formula & space group & case & experiment & method & remark & maximum zone-center phonon frequency (no LO-TO splitting) [cm^-1] \\
\hline
δ-H$_{2}$Ti & Fm$\bar{3}$m & +2% uniaxial strain parallel to [110] & - & DFT (PBEsol) & doubtful: the cells may differ in a second way, such as a distortion that only some of them made, so their differences needn't come from the stated change; without LO-TO splitting & 1371 \\
MgZrAu & P4/nmm & - & - & DFT (PBEsol) & without LO-TO splitting & 260 \\
CdN$_{2}$Ti & I$\bar{4}$2d & - & - & DFT (r2SCAN) & without LO-TO splitting & 795 \\
double perovskite Ba2UZnO6 & - & +1.5% biaxial strain in the (001) plane & unstrained Ba2UZnO6 (Fm-3m): highest zone-centre phonon 762 cm⁻¹ (powder, Raman) & DFT (PBEsol) & without LO-TO splitting & 731 \\
AgAlCuPt & Pmmm & - & - & EAM (force field) & doubtful: it relaxed to a cell whose proportions differ from the given one's by over 8%; without LO-TO splitting & 296 \\
Co$_{4}$NbPt & F$\bar{4}$3m & - & - & PET-OMat-S (machine-learned potential) & without LO-TO splitting & 346 \\
C$_{4}$H$_{6}$N$_{4}$O$_{4}$ & R$\bar{3}$ & under 4 GPa & - & rVV10 & without LO-TO splitting & 3410 \\
C7H5As & Pc & - & - & r2SCAN+D3(BJ)-ATM & without LO-TO splitting & 3424 \\